First-principles data

cubic Laves phase Rh2Y
functional: revTPSS
lattice parameter along the a axis: 7.465 angstrom
experiment: a = 7.498 Å (diffraction)

BaNd2Ti3O10 in P21/m
functional: DFT (PBE)
lattice parameter along the a axis: 7.770 angstrom
unit-cell parameter b: 7.660 angstrom
c: 14.515 angstrom
β angle: 97.57 °

geikielite (MgO3Ti)
functional: DFT (PBEsol)
lattice parameter along the a axis: 5.050 angstrom
c: 13.859 angstrom
experiment: a = 5.054, c = 13.905 Å (geikielite, powder, 298 K, after cooling from 890 C, X-ray diffraction)

Co2O5Sr2 in Ima2, no. 46
functional: rVV10
lattice parameter along the a axis: 16.363 angstrom
unit-cell parameter b: 5.462 angstrom
c: 5.383 angstrom
experiment: a = 5.47, b = 5.574, c = 15.745 Å (brownmillerite, on the paper's own axes)

cubic CsSnCl3 in Pm-3m
functional: HSE06 hybrid DFT
lattice parameter along the a axis: 5.603 angstrom
experiment: a = 5.589 Å (powder XRD)

rocksalt NV
functional: r2SCAN-L
lattice parameter along the a axis: 4.145 angstrom
experiment: a = 4.134 Å (NaCl type)

pyrite-type P2Si in Pa-3, no. 205
functional: DFT (PBE)
lattice parameter along the a axis: 5.745 angstrom
experiment: a = 5.705 Å (pyrite)

beta-P4Ru in P-1, no. 2
functional: OFR2
lattice parameter along the a axis: 4.726 angstrom
unit-cell parameter b: 7.153 angstrom
c: 7.538 angstrom
unit-cell parameter α: 111.06 °
β angle: 90.40 °
interaxial angle gamma: 100.51 °
experiment: a = 4.713 Å (diffraction, on the paper's own axes)

tetragonal Heusler FeRh2Sn
functional: PBE0
lattice parameter along the a axis: 4.155 angstrom
c: 6.904 angstrom
experiment: a = 4.15, c = 6.91 Å

chalcopyrite AgAlSe2
functional: DFT (PBE)
lattice parameter along the a axis: 6.027 angstrom
c: 11.124 angstrom
experiment: a = 5.968 Å

CeCoIn5 in P4/mmm
functional: revTPSS
lattice parameter along the a axis: 4.547 angstrom
c: 7.419 angstrom
experiment: a = 4.601, c = 7.54 Å (tetragonal)

BrIn in Cmcm, no. 63
functional: DFT (PBE)
lattice parameter along the a axis: 4.622 angstrom
unit-cell parameter b: 12.648 angstrom
c: 4.674 angstrom
experiment: a = 4.46, b = 12.39, c = 4.73 Å (diffraction, on the paper's own axes)

Cu3KS2 in C2/m, no. 12
functional: DFT (PBEsol)
lattice parameter along the a axis: 14.352 angstrom
unit-cell parameter b: 3.823 angstrom
c: 8.164 angstrom
β angle: 113.04 °
experiment: a = 14.773, b = 3.946, c = 8.182 Å (single crystal, X-ray diffraction, on the paper's own axes)

AsNb2Rb3Se11 in Cc, no. 9
functional: BLYP
remark: it relaxed far from the starting structure
lattice parameter along the a axis: 16.046 angstrom
unit-cell parameter b: 14.471 angstrom
c: 10.610 angstrom
β angle: 97.91 °

NbSe3 in P21/m, no. 11
functional: rev-vdW-DF2
lattice parameter along the a axis: 10.069 angstrom
unit-cell parameter b: 3.486 angstrom
c: 15.578 angstrom
β angle: 108.17 °

Zn3In2S6 in P3m1
functional: HSE06 hybrid DFT
lattice parameter along the a axis: 3.896 angstrom
c: 18.216 angstrom
experiment: a = 3.87, c = 18.9 Å (diffraction)

β-Br8Nb3
functional: r2SCAN+D4
lattice parameter along the a axis: 7.107 angstrom
c: 39.662 angstrom
experiment: a = 7.08, c = 38.975 Å (β)

cubic ClNaO3
functional: rVV10
lattice parameter along the a axis: 6.543 angstrom
experiment: a = 6.583 Å (cubic)

Ca3Al2Si3O12 in Ia-3d
functional: r2SCAN+D3
lattice parameter along the a axis: 11.806 angstrom
experiment: a = 11.851 Å (grossular, synthetic end member)

AgBiCl6Cs2 double perovskite in Fm-3m, no. 225
functional: PBE0
lattice parameter along the a axis: 10.898 angstrom
experiment: a = 10.751 Å (single crystal, 293 K, single-crystal X-ray diffraction)

N8Si5Sr2 in Pmn21, no. 31
functional: DFT (PBE)
lattice parameter along the a axis: 5.747 angstrom
unit-cell parameter b: 6.877 angstrom
c: 9.403 angstrom

CuLaOTe in P4/nmm, no. 129
functional: DFT-LDA
lattice parameter along the a axis: 4.099 angstrom
c: 9.057 angstrom
experiment: a = 4.181, c = 9.342 Å (Rietveld refinement of powder diffraction)

B4Mg in Pnma, no. 62
functional: r2SCAN+rVV10
lattice parameter along the a axis: 5.472 angstrom
unit-cell parameter b: 4.378 angstrom
c: 7.396 angstrom
experiment: a = 5.464, b = 4.428, c = 7.472 Å (diffraction, on the paper's own axes)

scheelite-type EuO4W
functional: r2SCAN+D4
lattice parameter along the a axis: 5.361 angstrom
c: 11.675 angstrom
experiment: a = 5.411, c = 11.936 Å (scheelite type)